Computed values

formula; symmetry; system; theory; calculated smallest direct gap [eV]; measured
Cd2ZnSe3; P3m1; (11-20)-oriented surface, slab thickness = 4.2 Å; hybrid DFT (HSE06); 2.928; bulk Cd2ZnSe3 (alloy, P63mc): band gap 1.99 eV (295 K, photoluminescence)
InAl4P5; I-4; (100)-oriented surface, slab thickness = 8.8 Å; hybrid DFT (HSE06); 1.131; -
Cd2SnBr6; C2/m; two-dimensional structure, 2 ML; PBEsol+D3; 2.501; -
GaTaO4; Pnc2; (010)-oriented surface, slab thickness = 11.6 Å; HISS; 5.679; -
pyrite-type SiN2; -; (001)-oriented surface, slab thickness = 11.1 Å; hybrid DFT (HSE06); 4.825; -
ScRuIn; I4mm; -; HISS; 1.424; -
YMoN3; Pmc2_1; (010)-oriented surface, slab thickness = 11.8 Å; HSE12s; 2.410; -
Cs4HgP2; R-3m; (11-20) surface, 9.2 Å film; hybrid DFT (HSE06); 0.888; -
SrSbAsO6; P312; (11-20) surface, 5.1 Å film; hybrid DFT (HSE06); 4.562; -
Sr3As2; P-3m1; -; hybrid DFT (HSE06); 1.416; -
In3GaP4; I-42m; -; DFT (LDA); 0.544; In0.75Ga0.25P (P63mc): band gap 1.6 eV (nanostructure, 10 K, photoluminescence assigned to band-to-band emission)
InGaN2; -; (100)-oriented slab, film thickness ca. 8 Å, Miller–Bravais indices {11-20} in the hexagonal parent, Y substitution at the outermost In positions; DFT (PBEsol); 1.090; -